At the r2SCAN+U level, LaBi3Mn8O20 in Pm shows a field gradient Vzz (La) of 11.2 ×10²¹ V/m², a field gradient's asymmetry (La) of 0.20, a quadrupole coupling size (La) of 55.7 MHz and a highest NQR line (La) of 11.9 MHz.
At the r²SCAN level, the calcium thorium hydride CaThH4 in #123 shows a nearest neighbours (Th–H) of 2.34 Å and a nearest neighbours (Ca–H) of 2.35 Å.
According to r2SCAN with spin–orbit coupling, AlPSiSr2 in #11 has a valence spin splitting of 0.00 meV, a valence spin splitting coefficient α of 0.00 eV Å, a conduction spin splitting of 0.00 meV and a conduction spin splitting coefficient α of 0.00 eV Å.
Measurements on CrI3 (R-3) find an ordered moment of 3 μB (for Cr, 4 K, neutron powder diffraction). At the r2SCAN+U+rVV10 level, CrI3 in C2/m shows a site moments (Cr) of 3.18 μB.